We ran r2SCAN meta-GGA on β-manganese(II) pyrovanadate (uniaxially strained by -1.5% along [100]) and found that its hole effective mass (harmonic mean over directions) is 0.604 m_e, its maximum atom-resolved spin moment is 4.347 Bohr magnetons, its strain energy is 0.938 meV/atom and its axial stress under uniaxial loading (tensile positive) is -1.625 GPa. In the lab, unstrained Mn2V2O7 (alpha, triclinic, P-1) shows an ordered moment of 5.19 μB (single crystal, for Mn, 4 K, single-crystal neutron diffraction refinement).
We ran DFT (PBE) on BaPbSn₂O₆ (space group I4̄2m) and found that its hole effective mass (harmonic mean over directions) is 1.786 m_e.
When ordered In₁.₅Ga₀.₅O₃ (space group R32) ((101̄0) plane strained biaxially by +2.25%) is calculated with rSCAN (remark: doubtful), the hole effective mass (harmonic mean over directions) is 1.488 m_e.
When ScPb₂TaO₆ (space group Pmm2) (uniaxially strained by -3% along [100]) is calculated with r2SCAN meta-GGA, the hole effective mass (harmonic mean over directions) is 0.533 m_e, the strain energy is 8.540 meV/atom and the axial stress under uniaxial loading (tensile positive) is -6.197 GPa.